| crystal | space group | method | remark | ΔE$_f$ [eV per atom] | lab value |
|---|---|---|---|---|---|
| C$_6$H$_{14}$CuN$_4$O$_{12}$ | P$\bar{1}$, no. 2 | r2SCAN | doubtful: it includes the strain energy of another functional's geometry | -0.85 | - |
| PdNiAu6 | I4/mmm | PBEsol | - | 0.01 | - |
| Pt$_4$S$_3$SeTe$_4$ | P3m1, no. 156 | r2SCAN+rVV10 | - | -0.01 | - |
| Zr$_2$Nb$_2$AlGa | I4mm, no. 107 | r2SCAN | - | -0.42 | - |
| Ca$_3$Mg$_2$Au$_2$P$_4$ | P$\bar{3}$m1, no. 164 | PBEsol | - | -0.95 | - |
| Ti$_2$WCo$_6$Ni$_3$ | R3m, no. 160 | r2SCAN | - | -0.14 | - |
| CsTlSe | P4/nmm, no. 129 | SevenNet-0 (machine-learned potential) | doubtful: it relaxed to a cell whose proportions differ from the given one's by over 8% | -0.82 | - |
| Ru$_3$Si | Fm$\bar{3}$m, no. 225 | RPA@PBEsol | doubtful: it includes the strain energy of another functional's geometry | 0.04 | - |
| Hf$_3$TiBi$_2$As$_2$ | P3m1, no. 156 | PET-OMAD-S (machine-learned potential) | - | -0.66 | - |
| CaWF6 | Fm-3m | PET-MAD-S 1.6 (machine-learned potential) | - | -3.11 | - |
| Mn$_3$Ag$_5$ | P2/m, no. 10 | PBEsol | - | 0.29 | - |
| Pt$_{10}$CuNi | P2/m, no. 10 | HSE06 | - | -0.11 | - |
| Co$_2$SiGe | P2$_1$, no. 4 | PBEsol | - | -0.49 | - |
| TiWPt$_2$Si$_2$ | P2$_1$/m, no. 11 | LAK | doubtful: it includes the strain energy of another functional's geometry | -0.63 | - |
| CaY$_3$Al$_8$ | R3m, no. 160 | PBEsol | - | -0.49 | - |
| TaTi$_2$C$_2$ | P6$_3$/mmc, no. 194 | PET-OMat-S (machine-learned potential) | - | -0.69 | - |
| RbZnCrF$_6$ | P312, no. 149 | LDA | doubtful: it includes the strain energy of another functional's geometry | -2.73 | - |
| In$_6$S$_2$Te$_7$ | C2/m, no. 12 | LDA | doubtful: it relaxed to a cell whose proportions differ from the given one's by over 8% | -0.35 | - |
| nickel disulfide (NiS$_2$) | P$\bar{3}$m1, no. 164 | SevenNet-l3i5 (machine-learned potential) | doubtful: it includes the strain energy of another functional's geometry | -0.20 | NiS2 (Pa-3): formation enthalpy -125 kJ/mol |
| Pt$_3$Ag$_5$ | Cmmm, no. 65 | PBEsol | - | 0.04 | - |
| Pt4CuZn3 | I4/mmm | PBEsol | - | -0.47 | - |
| Cd$_4$SnTe$_5$ | I4/mmm, no. 139 | PBEsol | - | -0.27 | - |
| Pt3Al | Cmmm | HSE06 | doubtful: it includes the strain energy of another functional's geometry | -0.73 | Pt3Al (P4/mbm): formation enthalpy -280 kJ/mol (quoted from the de Boer 1988 and Pretorius 1991 compilations) |
| Ba2CaMgCd2Sb2As2 | Cm | HSE06 | - | -0.91 | - |
| YSc$_4$Mn$_5$ | P4/mmm, no. 123 | PBEsol | - | 0.18 | - |
| TaZrCo$_4$Mo$_2$ | P$\bar{4}$m2, no. 115 | PBEsol | - | 0.12 | - |
| Zr4TaC5 | I4/m | PBEsol | - | -0.91 | - |
| W2B3 | Cmcm | optB86b-vdW | - | -0.21 | - |
| Co$_4$NiSi$_5$ | P4/m, no. 83 | AM05 | doubtful: it includes the strain energy of another functional's geometry | -0.57 | - |
| In$_4$HgTe$_3$ | P2/c, no. 13 | OFR2 | doubtful: it includes the strain energy of another functional's geometry | -0.27 | - |
| Ba2Au2AsSb | P-6m2 | HSE06 | doubtful: it includes the strain energy of another functional's geometry | -1.03 | - |
| IrAu$_3$ | Pm$\bar{3}$m, no. 221 | RPA@r2SCAN | - | 0.36 | - |